DFT results

rock salt GaP by HSE12s → cell volume per atom 17 Å^3/atom; vs expt.: GaP (F-43m): volume 20.24 Å³/atom (diffraction)
Ba4PbTeSe4 (space group I4/m) by r2SCAN+rVV10 → cell volume per atom 36 Å^3/atom
La$_{2}$CrNiO$_{6}$ (space group R$\bar{3}$) by GGA-PBEsol → cell volume per atom 11 Å^3/atom
BaSr5Si2O10 (space group Fmm2), -1.2% biaxial strain in the (001) plane by GGA-PBEsol → cell volume per atom 14 Å^3/atom
Y2In2GaN5 (space group R-3m) by MACE-MPA-0 (machine-learned potential) → cell volume per atom 13 Å^3/atom
CsAgPo (space group P4/nmm), +2% biaxial strain in the (001) plane by DFT-LDA → cell volume per atom 36 Å^3/atom
CdI2-type HfS$_{2}$ by rev-vdW-DF2 → cell volume per atom 22 Å^3/atom
Mo$_{2}$In$_{3}$Sb (space group Fmm2) by HSE → cell volume per atom 21 Å^3/atom
antiperovskite Mn$_{3}$PtN by r²SCAN (remark: not the ground state) → cell volume per atom 13 Å^3/atom; vs expt.: volume 12.53 Å³/atom (diffraction)
Sc$_{2}$Se (space group I4/mmm) by PET-OMAD-S (machine-learned potential) → cell volume per atom 19 Å^3/atom
KNaZnTe$_{2}$ (space group I$\bar{4}$m2) by MS2 → cell volume per atom 31 Å^3/atom
Hg$_{3}$ZnSe$_{2}$Te$_{2}$ (space group R3m) by Stillinger-Weber (force field) → cell volume per atom 30 Å^3/atom
GeSiC (space group Imm2), -3% uniaxial strain along [100] by GGA-PBEsol → cell volume per atom 14 Å^3/atom
Na$_{2}$HfTeO$_{6}$ (space group R$\bar{3}$) by HSE → cell volume per atom 12 Å^3/atom
BaCuSi (space group P$\bar{6}$m2) by HSE12 → cell volume per atom 25 Å^3/atom
Zr$_{2}$AgAl (space group P4/mmm) by HSE → cell volume per atom 19 Å^3/atom